DFT results

Compound; Symmetry; System; Method; Remark; Result; observed
F6Mn2Sr; Pnma, #62; -; r2SCAN+U; -; total magnetic moment per atom 0.00 Bohr magnetons per atom; -
GeLiTe2; P-1, #2; -; r2SCAN+rVV10; -; "mass density 4.91 g/cm3; signed distance to the hull of all other phases (positive above) -7 meV per atom; E_coh per atom 3.16 eV atom⁻¹"; GeLiTe2 (triclinic): density = 4.9 g/cm³ (X-ray density)
Ta3C2; P-3m1; -; r²SCAN; -; ΔE_f -0.68 eV atom⁻¹; -
C15 Ir2Y; Fd-3m, #227; -; revTPSS; -; ΔE_f -0.74 eV atom⁻¹; formation enthalpy = -178 kJ/mol, or -0.616 eV per atom (give or take 0.029, by direct-synthesis calorimetry)
aragonite (calcium carbonate); -; -; HSE06; -; calculated direct band gap 6.22 eV; -
Ir3Si(101); I4/mcm, #140; -; r²SCAN; -; work function φ 5.09 eV; -
AsC2Sc4; Cmcm, #63; -; r²SCAN; -; "modulus of rigidity (G) 82 GPa; Young's modulus 200 GPa"; -
CaO8V2Zr; I-4, #82; -; r²SCAN; -; "mean sound velocity (Debye average) 4.14 km/s; maximum speed of sound in any direction 8.26 km/s; speed of the slowest acoustic mode in its slowest direction 3.12 km/s; polycrystalline acoustic impedance 32.8 MRayl; minimum lattice thermal conductivity at 300 K (Cahill model) 1.29 W/m·K"; -
HgMg4S5; R3m, #160; -; G0W0@r2SCAN (with r2SCAN's spin-orbit coupling added); -; "smallest direct bandgap in single-shot GW (G₀W₀) with spin–orbit effects 2.66 eV; calculated difference between the direct and fundamental band gaps (G0W0+SOC) 0.00 eV"; -
Pt4Rh5(211); I4/mmm, #139; -; r²SCAN; -; work function φ 4.92 eV; -
O22Pb18SnTi; I4, #79; -; HSE06+D3; -; ΔE_f -1.25 eV atom⁻¹; -
AsCuPtSe2; Cmc2_1, #36; -; r²SCAN; -; total magnetic moment per atom 0.00 Bohr magnetons per atom; -
SmMnSi; P4/nmm; (001) surface; r²SCAN; -; surface energy γ 0.92 J/m²; -
PrRh2Zn4; P42/mnm; -; r²SCAN; -; ΔE_f -0.51 eV atom⁻¹; -
Ga2La3Ni2; Pbcm, #57; -; r²SCAN; -; ΔE_f -0.53 eV atom⁻¹; -
AuRu4Sc5; P4/mmm, #123; -; PBEsol; -; average volume per atom 16.4 Å³ per atom; -
μ-Co7Mo6; -; -; r²SCAN; the magnetic order is undecided; total magnetic moment per atom 0.89 Bohr magnetons per atom; -
HHf2Rh6; Fm-3m, #225; -; r²SCAN; -; total magnetic moment per atom 0.00 Bohr magnetons per atom; -
Al5CoFe4(105); P4/mmm, #123; -; BEEF-vdW, on RPBE's structures; -; "ΔE_ads of H* (DFT, BEEF-vdW) -0.56 eV; ΔE_ads of S* (DFT, BEEF-vdW) -2.34 eV; E_ads(H) − E_ads(S) (BEEF-vdW) 1.78 eV"; -
NaBa4Al2B8O18Br3; P42nm; (110) surface; r²SCAN; -; surface energy γ 0.85 J/m²; -
B2 IrSc(210); -; -; r²SCAN; -; work function φ 3.58 eV; -
6H-Ba4O9Ta2(0001); P6_3/m, #176; -; r²SCAN; may be polar; surface energy γ 1.29 J/m²; -
Ba2GeSe; Cmcm; -; r2SCAN+rVV10; -; average volume per atom 34.9 Å³ per atom; -
Al2BeP4Si; I-42m, #121; -; HSE06; -; calculated direct band gap 2.01 eV; -